Simulation summary

- monoclinic In2Al2N3As (space group C2): r²SCAN average volume per atom 15.2 Å^3/atom
- tetragonal PbSiGe6 (space group I-4), (001) biaxial strain, ε = +3%: optB86b-vdW DOS within ~0.2 eV of EF 0.071 states/eV per atom, strain energy 12.34 meV atom⁻¹, half-trace of the in-plane stress tensor (compression negative) 2.480 GPa
- monoclinic HfSn3O8 (space group Pm): PBEsol calculated band gap 2.20 eV
- tetragonal SnIn2GeN4 (space group I-42m): SevenNet-l3i5 (machine-learned potential) (remark: doubtful: the cell is unstable against strain in DFT) elastic stiffness constant C11 133.8 GPa, elastic stiffness constant C12 91.82 GPa, elastic stiffness constant C13 93.04 GPa, elastic stiffness constant C33 135.2 GPa, elastic stiffness constant C44 -29.80 GPa
- trigonal TiWNbC3 (space group P3m1): SevenNet-l3i5 (machine-learned potential) incompressibility 301 GPa
- tetragonal CuAl2AsS2 (space group I-4m2): PET-OMAD-S (machine-learned potential) ΔEf -0.67 eV atom⁻¹
- trigonal GaPSiTe (space group P3m1): HSEsol calculated band gap 0.69 eV
- tetragonal Cu2InAlS4 (space group I-42m): HSE06 calculated minimum vertical band gap 1.793 eV
- trigonal SrOs2O6 (space group P-31m): r²SCAN average volume per atom 13.9 Å^3/atom
- rhombohedral Hf2InN (space group R3m): AM05 average volume per atom 16.3 Å^3/atom
- orthorhombic BaCa2S3 (space group Immm): GW (G₀W₀@PBEsol) calculated band gap 3.22 eV
- BaAu2 (space group P6/mmm): PBEsol+SOC average volume per atom 26.9 Å^3/atom; vs experiment: volume = 27.44 Å³/atom (diffraction)